We ran r2SCAN on B2 NiAl in Pm-3m and found that its minimum over directions of the r2SCAN phonon-limited resistivity ρ at 300 K is 5.48 uOhm cm, its resistivity ratio of the least conductive to the most conductive direction at the r2SCAN level is 1, its Ziman resistivity ρ_e-ph at T = 77 K (r²SCAN) is 0.76 uOhm cm, its temperature coefficient of the phonon-limited resistivity at 300 K in r2SCAN is 0.37 % per K, its τ_Drude (300 K, r2SCAN) is 16.8 fs and its Drude plasma frequency calculated with r2SCAN is 7.30 eV.
We ran the learned potential PET-MAD, at its own relaxed structure and not DFT's on BaTiMoO6 in P312 and found that its V (MLIP-relaxed) is 14.74 Å3/atom, its formation energy after relaxation with a machine-learned potential only is -2.866 eV per atom and its ML-potential energy above competing phases at the potential's own optimised structure is 92 meV per atom.
We ran r2SCAN on NaCaAlF6 in P312 and found that its formation energy per atom is -3.8 eV per atom.
When KNaSiF6 in P312 is calculated with r2SCAN, the net spin moment is 0.0 μB per atom.
We ran r2SCAN on ScZrFe4Si4 in P4/mmm and found that its site magnetic moment (max.) is 2.53 μ_B, its μ_0M is 0.81 T, its absolute DOS spin polarization at E_F is 20 % and its energy by which FM order is favored over the best competing order is 9.7 meV per magnetic atom.
We ran HSE06 on Cd2AlSbSe2 in Pmn21 and found that its computed band-gap energy is 1.1 eV.
We ran r2SCAN+rVV10 on CsN3 in C2/m and found that its wavenumber of the lowest optical phonon at the Γ point is 107 cm-1 and its wavenumber of the highest vibrational mode at the Brillouin zone center with TO–LO splitting is 2169 cm-1.
When NaSrN in P4/nmm is calculated with rev-vdW-DF2, the formation energy per atom is -0.2 eV per atom.
When SrCuGe3 in I4mm is calculated with r2SCAN, the minimum over directions of the r2SCAN phonon-limited resistivity ρ at 300 K is 11.19 uOhm cm, the resistivity ratio of the least conductive to the most conductive direction at the r2SCAN level is 7.26, the Ziman resistivity ρ_e-ph at T = 77 K (r²SCAN) is 2.78 uOhm cm, the temperature coefficient of the phonon-limited resistivity at 300 K in r2SCAN is 0.354 % per K, the τ_Drude (300 K, r2SCAN) is 11.2 fs and the Drude plasma frequency calculated with r2SCAN is 5.28 eV.
We ran DD-RSH-CAM with spin-orbit coupling on CaAl2As2 in P63/mmc and found that its computed band-gap energy is 0.8 eV.
We ran PBEsol, harmonic on TiTaH4 in I41/amd (element: H) and found that its lowest zone-centre optic phonon wavenumber calculated with PBEsol (negative when imaginary) is 131 cm-1, its PBEsol wavenumber of the highest mode at q = 0 with no LO-TO correction is 1478 cm-1, its lowest phonon frequency at cell-doubling q-points (PBEsol, negative if imaginary) is 77 cm-1, its largest imaginary phonon frequency from PBEsol (shown as negative, 0 if none) is 0 cm-1, its maximum lattice vibrational frequency at the PBEsol level is 1478 cm-1 and its average phonon frequency (PBEsol) is 920 cm-1.
We ran rev-vdW-DF2 on LiTlO in R-3m and found that its net spin moment is 0.0 μB per atom.
We ran r2SCAN+rVV10 on CuI3 in Cm and found that its formation energy per atom is -0.1 eV per atom.
We ran PBE on Mg3O in P63/mmc and found that its formation energy per atom is -1.1 eV per atom.
As measured, Na3PO4 (P-421c) has a refractive index of 1.493 (at 589 nm, least principal value). When Na3PO4 in P21/m is calculated with r2SCAN, of the electrons alone, at long wavelengths, the n is 1.480 and the n_max − n_min is 0.005.
We ran r2SCAN on SrSnF4 in P4/nmm and found that its net spin moment is 0.0 μB per atom.
In experiments on B2O3 (P3121), the band gap is 9.0 eV (α, hexagonal). When α-B2O3 is calculated with r2SCAN, the computed band-gap energy is 7.4 eV.
In experiments on K3LuV2O8 (P-3m1), the volume is 16.07 Å³/atom (293 K, diffraction). When glaserite-type K3LuV2O8 is calculated with r2SCAN, the atomic volume is 16 Å3/atom.
We ran r2SCAN on Ca2Sn2S3I2 in P-3m1 and found that its hole effective mass in the heaviest direction is 0.74 m₀, its energy separation between the highest and second-highest valence bands at the VBM k-point is 0.98 eV, its minimum energy separation to the next conduction band for states near the CBM is 1.07 eV, its minimum VB1–VB2 splitting over states near the VBM is 0.87 eV and its ⟨m_h*⟩ parallel to the layers (r²SCAN) is 0.48 m₀.
When Li4SeBr2 in R3m is calculated with r2SCAN+D4, the formation energy per atom is -1.6 eV per atom.
We ran r2SCAN, of the electrons alone, at long wavelengths on Sr4Re7O28Cl in P1 and found that its n is 1.608 and its n_max − n_min is 0.023.
When ZrIrGe in Pnma is calculated with r2SCAN, the net spin moment is 0.0 μB per atom.
We ran r2SCAN on LiBa2(BO3)F2 in Pmc21 and found that its atomic volume is 14 Å3/atom.
We ran HSE06+D3 on double perovskite Cs2NaScCl6 and found that its computed band-gap energy is 5.6 eV.